compound & symmetry & case & method & remark & result & observed \\
\hline
ZrPt₂Se₄Te₂ & P-3m1 & - & mTASK & - & average DOS within approximately ±0.2 eV of the Fermi level 0.175 states/eV per atom & - \\
Al5N2P2As & Imm2 & - & HISS & - & calculated smallest direct gap 2.827 eV & - \\
Y3PtNi2 & P4/mmm & - & MACE-MPA-0 (machine-learned potential) & - & mean atomic volume 20.2 Å³/atom & - \\
InGa₃As₃N & Pm & - & N12 & - & mean atomic volume 20.4 Å³/atom & - \\
CuTe₂S & Cm & - & DFT-PBEsol & without LO-TO splitting & highest-frequency Γ mode without LO–TO splitting 286 cm^-1 & - \\
K₂NaPO₄ & I-4 & on the lattice of K2NaSbO4 & DFT-HSE06 & - & calculated bandgap 4.97 eV & - \\
Cd₂OTe & I-42d & +1.5% biaxial strain in the (001) plane & PET-OMat-S (machine-learned potential) & without LO-TO splitting & highest-frequency Γ mode without LO–TO splitting 371 cm^-1 & - \\
BiSbO₄ & I4₁/a & - & r2SCAN+D3(BJ) & - & mean atomic volume 13.5 Å³/atom & BiSbO4 (C2/c): volume = 12.86 Å³/atom (293 K, diffraction) \\
intermetallic Pd₂AgAl & P4/mmm & - & MS-B86bl & - & E_form -0.65 eV per atom & - \\
RbReCl₆ (rubidium rhenium chloride) & R-3 & - & DFT-PBEsol & without LO-TO splitting & highest-frequency Γ mode without LO–TO splitting 374 cm^-1 & - \\
intermetallic ZrAgIn & P6₃/mmc & - & HSE12s & without LO-TO splitting & highest-frequency Γ mode without LO–TO splitting 202 cm^-1 & - \\
NaSr₂NSe & P4/mmm & - & CAM-B3LYP & - & calculated bandgap 3.68 eV & - \\
KTe (potassium telluride) & Pbam & - & DFT-PBEsol & - & mean atomic volume 34.1 Å³/atom & KTe (P63/mmc): volume = 42.70 Å³/atom (diffraction) \\
CsScS₂ (cesium scandium sulfide) & R-3m & - & evGW0@r2SCAN & - & calculated smallest direct gap 4.331 eV & - \\
YOs₂P₂ (yttrium osmium phosphide) & I4/mmm & - & SG4 & - & average DOS within approximately ±0.2 eV of the Fermi level 0.336 states/eV per atom & - \\
beta-HfMo2O8 & C2/c & +1% biaxial strain in the (001) plane & DFT-HSE06 & - & longest Hf bond length in the first coordination shell 2.335 angstrom; out-of-plane strain ε⊥ for the (001) orientation -0.731 % & - \\
CaSn₂S₃ (calcium tin sulfide) & P-3m1 & - & DFT (LDA) & doubtful: the gap is so narrow that the bands may be inverted & directionally averaged hole effective mass (harmonic mean) 0.154 m_e & - \\
In₂GaP₃ (indium gallium phosphide) & Cmc2₁ & - & GFN1-xTB (tight binding) & - & G_Hill 30.49 GPa; E_Hill 80.06 GPa; Poisson's ratio (Hill) 0.313; calculated Vickers hardness (empirical relation) 4.604 GPa; longitudinal sound velocity vl (polycrystalline) 5.059 km/s; S-wave velocity of the polycrystalline material 2.641 km/s & - \\
ordered Mg₀.₈Cd₀.₂Te & R3m & - & DFT-PBEsol & - & directionally averaged hole effective mass (harmonic mean) 0.361 m_e; G_Hill 12.09 GPa; E_Hill 32.74 GPa; elastic constant C11 57.26 GPa; elastic constant C12 29.56 GPa & - \\
Cu₃Ge (copper germanide) & I4/mmm & - & MACE-MPA-0 (machine-learned potential) & - & mean atomic volume 12.9 Å³/atom & - \\
SrMgCuGa & R3m & - & HSE12 & doubtful & ⟨vF⟩ 6.146 10⁵ m/s & - \\
LaLuCu₂O₂S₂ & P4mm & - & DFT-r2SCAN & - & lowest zone-center optical phonon frequency (negative if imaginary) 45.85 cm^-1; mean electronic dielectric constant ε∞ 6.747; orientationally averaged refractive index in the long-wavelength limit 2.597 & - \\
Mg₂In₂Se₃Te₂ & P-3m1 & - & rev-vdW-DF2 & - & E_form -0.74 eV per atom & - \\
intermetallic Ni₆Ga₄AlSn & I4/mmm & - & rMS-RPBEl & - & average DOS within approximately ±0.4 eV of the Fermi level 0.378 states/eV per atom & - \\
KNaZn₂P₂ (potassium sodium zinc phosphide) & P-3m1 & - & PBEsol on HSE06 bands + SOC & - & direction-averaged μe at 300 K 443.8 cm²/(V s); basal-plane electron mobility at 300 K 517.3 cm²/(V s); μn (∥ c, T = 300 K) 297.0 cm²/(V s); p-type carrier mobility at 300 K (orientational average) 66.89 cm²/(V s); in-plane (ab) hole mobility at 300 K 96.90 cm²/(V s); out-of-plane (c-axis) hole mobility at 300 K 6.876 cm²/(V s) & - \\
Sc₄PN₃ & Pm-3m & - & HISS & - & Debye temperature (elastic) 813.8 K & - \\
PtFe2 & Fm-3m & - & TM & - & mean atomic volume 16.0 Å³/atom & - \\
ordered In₀.₂₅Al₀.₇₅Sb & P3m1 & - & SevenNet-l3i5 (machine-learned potential) & without LO-TO splitting & highest-frequency Γ mode without LO–TO splitting 271 cm^-1 & - \\
SeO₂ & Fdd2 & - & DFT-PBEsol & - & lowest zone-center optical phonon frequency (negative if imaginary) 24.45 cm^-1 & - \\
ordered Ga₀.₂₅Al₀.₇₅N & C2/m & -1% biaxial strain in the (001) plane & PET-MAD-S 1.6 (machine-learned potential) & - & strain energy 2.765 meV atom⁻¹; mean in-plane stress (negative in compression) -5.339 GPa & - \\
CuAgZnGeS4 & I-4 & +3.38% shear strain between [110] and [001] & DFT-HSE06 & without LO-TO splitting & highest-frequency Γ mode without LO–TO splitting 381 cm^-1 & - \\
intermetallic BaCaCu & P4/nmm & - & r2SCAN+SOC & - & mean atomic volume 33.8 Å³/atom & - \\